DFT results

| formula | space group | method | result | measured |
|---|---|---|---|---|
| WSnSe3Te | P3m1 | rVV10 | E_f -0.14 eV per atom | - |
| MgZn3S4 | P-4m2 | r²SCAN | calculated bandgap 2.95 eV | Zn0.75Mg0.25S (alloy, P63mc): band gap = 3.95 eV (film, 300 K, optical transmission) |
| Sr2SCl2 | R-3m | vdW-DF-cx | hole effective mass (harmonic mean over directions) 1.137 m_e; VRH shear modulus G 11.50 GPa; Young's modulus (Voigt–Reuss–Hill average) 28.77 GPa; C11 56.44 GPa; C12 14.54 GPa | - |
| Ga4In | C2/m | PET-OMat-S (machine-learned potential) | mean atomic volume 21.9 A^3/atom | - |